At the HSEsol level, Ti2SSe3 (space group P3m1, trigonal) shows a calculated electronic band gap of 0.00 eV.
At the optB88-vdW level, ZrTiS2Se2 (space group P3m1, trigonal) (-4.5% biaxial strain in the (0001) plane, other dimensions held) shows a calculated electronic band gap of 0.00 eV.
At the PBEsol level, KNaMg2As2 (space group P4mm, tetragonal) (remark: doubtful) shows a directional harmonic mean hole mass ⟨1/m_h*⟩⁻¹ of 0.297 m_0.
At the PBE level, TiWO5 (space group I4mm) shows a V/N of 17.7 Å³ per atom.
At the PBEsol level, C (space group Fd-3m, cubic) shows a V/N of 5.6 Å³ per atom. Experimentally, C (Fd-3m) has a volume of 5.67 Å³/atom (diffraction).
At the r2SCAN level, CoGe2 (space group Cmce, orthorhombic) shows an electronic DOS in a window of about ±0.4 eV centered on the Fermi energy of 0.373 states/eV per atom.
At the r2SCAN+D3(BJ) level, Sn4S3Te5 (space group Pm, monoclinic) shows an electronic DOS in a window of about ±0.4 eV centered on the Fermi energy of 0.236 states/eV per atom.
At the PET-OMat-S (machine-learned potential) level, PtWSe4 (space group P3m1, trigonal) (remark: doubtful: it includes the strain energy of another functional's geometry) shows a ΔH_f of -0.27 eV atom⁻¹.
At the PBEsol level, dhcp Al shows a V/N of 16.2 Å³ per atom. Experimentally, Al (Fm-3m) has a volume of 16.60 Å³/atom (diffraction).
At the PBEsol level, In4Al2N3As3 (space group P3m1) shows a ΔH_f of -0.03 eV atom⁻¹.
At the PET-MAD-S 1.6 (machine-learned potential) level, BiSbO4 (space group Cmmm, orthorhombic) (+2.4% uniaxial strain along [010]) shows a V/N of 14.6 Å³ per atom. In the lab, unstrained BiSbO4 (C2/c) shows a volume of 12.86 Å³/atom (293 K, diffraction).
According to r2SCAN, V3PtSi4 (space group Pm, monoclinic) has an electronic DOS in a window of about ±0.2 eV centered on the Fermi energy of 0.537 states/eV per atom, a spin polarization near E_F of -40.70 % and a maximum local spin moment of 1.287 Bohr magnetons.
At the PBE+U level, CoTiVO4 (space group Imma, orthorhombic) shows a ΔH_f of -2.52 eV atom⁻¹.
According to PBEsol, Hf2Ti2CN3 (space group Cm, monoclinic) (-0.8% biaxial strain in the (001) plane) has an electronic DOS in a window of about ±0.2 eV centered on the Fermi energy of 0.350 states/eV per atom.
At the WC level, CuIn (space group R-3m, rhombohedral) shows an electronic DOS in a window of about ±0.2 eV centered on the Fermi energy of 0.407 states/eV per atom and a mean magnitude of the group velocity on the Fermi surface of 10.94 10⁵ m/s.
At the PBE level, Ni2GeSi (space group Pmc21) (-1% biaxial strain in the (010) plane) shows a V/N of 12.8 Å³ per atom.
According to LDA, B2 ScRu (space group Pm-3m) has a V/N of 15.4 Å³ per atom. Experimentally, it has a volume of 16.43 Å³/atom (diffraction).
At the LDA level, ScInO3 (space group Cc) (on the lattice of ScBiO3) (remark: doubtful) shows a directional harmonic mean hole mass ⟨1/m_h*⟩⁻¹ of 1.683 m_0.
At the SevenNet-0+D3(BJ) (machine-learned potential) level, Sn5S3Se7 (space group P3m1, trigonal) (+3% biaxial strain in the (0001) plane) (remark: doubtful: it relaxed to a cell whose proportions differ from the given one's by over 8%) shows a V/N of 24.5 Å³ per atom.
According to PBEsol, K5AgTe3 (space group P-62m, hexagonal) (on the lattice of K5AgSe3) has a lowest zone-center optical phonon frequency (negative if imaginary) of -66.47 cm⁻¹, a one-third of the trace of the high-frequency dielectric tensor of 4.744 and a directionally averaged long-wavelength refractive index of 2.178.
At the PBE level, ScTaO4 (space group P2/c) (on the lattice of InTaO4) shows an average nearest-neighbor distance ⟨d_NN⟩ of 1.987 Å and a mean distance between the scandium site and the 6 closest atoms of 2.174 Å.
According to HSEsol, Na3Cu5O4 (space group Cm, monoclinic) (-2.4% biaxial strain in the (001) plane) has a calculated electronic band gap of 2.17 eV.
According to LDA, TlBiS2 (space group P6_3/mmc, hexagonal) has a V/N of 25.5 Å³ per atom. In experiments on TlBiS2 (R-3m), the volume is 26.59 Å³/atom (295 K, diffraction).
According to PBE, Cs2SBr3I3 (space group R3m, rhombohedral) (remark: doubtful) has a CBM effective mass of 0.30 m_0.